At the rSCAN level, a sheet of BN shows an ionization potential of 6.10 eV.
According to PBE+D3(BJ), InGaSeTe in P-6m2 (+3.6% uniaxial strain along [11-20], other dimensions held) (remark: without LO-TO splitting) has a highest optical phonon frequency at Γ of 267 1/cm.
According to DFT-PBE, fcc Ag (at 12 GPa) has an electronic density of states near the Fermi level (within about 0.2 eV) of 0.257 states/eV per atom and a mean Fermi velocity ⟨vF⟩ of 14.40 10⁵ m/s.
According to PBEsol+D3(BJ), Al₇P₃Sb₄ in #44 has a me* of 0.28 m0.
According to DFT-PBE, WVSi₄ in #141 (remark: doubtful: it includes the strain energy of another functional's geometry) has a formation energy of -0.35 eV per atom.
At the DFT-PBE level, Ba₂LaCu₂TaO₈ in #123 (remark: doubtful: it includes the strain energy of another functional's geometry) shows a formation energy of -2.45 eV per atom.
At the DFT-r2SCAN level, LaBiAl₂O₆ in #155 (+2% biaxial strain in the (0001) plane, other dimensions held) shows a strain energy per atom of 13.06 meV per atom and an average in-plane stress (σxx + σyy)/2 (tensile > 0) of 9.246 GPa.
According to DFT (LDA), GaAl₃P₂As₂ in #6 has a calculated minimum vertical band gap of 1.389 eV.
At the rVV10 level, SbNiS₃ in #12 (at 4.5 GPa) shows an electronic density of states near the Fermi level (within about 0.2 eV) of 0.451 states/eV per atom.
At the PET-OMat-S (machine-learned potential) level, TaVCSi in #160 shows an average volume per atom of 12.9 Å3/atom.
According to DFT-r2SCAN, KLuS2 in R-3m (-3% biaxial strain in the (10-10) plane) has a cell parameter a of 3.975 Å, a c-axis length of 21.25 Å, a density ρ of 4.886 g/cm^3, a mean distance to the closest neighbouring atom of 2.775 Å, a shortest K–neighbor distance in the first coordination shell of 3.087 Å and a distance from K to its farthest first-shell neighbor of 3.102 Å. As measured, unstrained KLuS2 (R-3m) has a = 3.949 Å (X-ray diffraction).
At the MACE-MPA-0 (machine-learned potential) level, NaGa₄ in #139 (-3.6% biaxial strain in the (001) plane) shows an average volume per atom of 20.0 Å3/atom. Measurements on unstrained NaGa4 (I4/mmm) find a volume of 19.96 Å³/atom (diffraction).
According to PBE+D3(BJ), MoSSe in #164 (+4.5% uniaxial strain along [0001]) has a low-frequency dielectric constant of 12.9.
At the GFN1-xTB (tight binding) level, W₂S₃Se in #25 (+2% uniaxial strain along [001], other dimensions held) shows a strain energy per atom of 4.139 meV per atom and a longitudinal stress in uniaxial tension (+) or compression (−) of 3.698 GPa.
At the DFT-r2SCAN level, TaSTe in #216 (remark: doubtful) shows an electronic density of states near the Fermi level (within about 0.4 eV) of 0.642 states/eV per atom.
According to DFT-PBEsol, Ba2RuPbO6 in P4/mmm has an electronic density of states near the Fermi level (within about 0.2 eV) of 0.215 states/eV per atom, a spin polarization around the Fermi energy of -41.97 % and a maximum site-projected spin moment of 1.843 μ_B.